EuZnIn in Imm2, +1.6% biaxial strain in the (001) plane by DFT-PBEsol => net magnetization 2.33 μ_B/atom; vs measured: unstrained EuZnIn (alloy, Imma): saturation moment per atom 2.333 μB (in a saturating field, 5 K, magnetisation)